Computed values

We ran PET-OMAD-S (machine-learned potential) on Ge5Si (space group No. 12) and found that its cell volume per atom is 22 A^3/atom.
When Cd4ZnSSe4 (space group No. 44) is calculated with Stillinger-Weber (force field), the cell volume per atom is 26 A^3/atom.
When MgYPd2 (space group P4/mmm) is calculated with DFT-PBEsol, the cell volume per atom is 18 A^3/atom.
When K3NiO2 (space group P42/mnm) is calculated with DFT-r2SCAN, the cell volume per atom is 21 A^3/atom. In the lab, K3NiO2 (P41212) shows a volume of 21.34 Å³/atom (diffraction).
When TiWCoPtSi4 (space group No. 8) is calculated with DFT-PBEsol, the cell volume per atom is 14 A^3/atom.
When TlGa3S4 (space group No. 97) is calculated with DFT-r2SCAN, the cell volume per atom is 23 A^3/atom.
When NbNi2 (space group No. 139) is calculated with MS1, the cell volume per atom is 13 A^3/atom.
When Y2SnC (space group No. 166) is calculated with r²SCAN+D3(BJ), the cell volume per atom is 22 A^3/atom.
When TiTaNi2Al2Si2 (space group Pmm2) is calculated with DFT-r2SCAN, the cell volume per atom is 14 A^3/atom.
When BaLaSb (space group I4/mmm) is calculated with HSEsol, the cell volume per atom is 37 A^3/atom.
When Hf2Pt2InSb (space group No. 122) is calculated with DFT-r2SCAN, the cell volume per atom is 21 A^3/atom.
We ran r²SCAN+rVV10 on BP (boron monophosphide) (space group No. 194) and found that its cell volume per atom is 18 A^3/atom. Experimentally, BP (F-43m) has a volume of 11.68 Å³/atom (diffraction).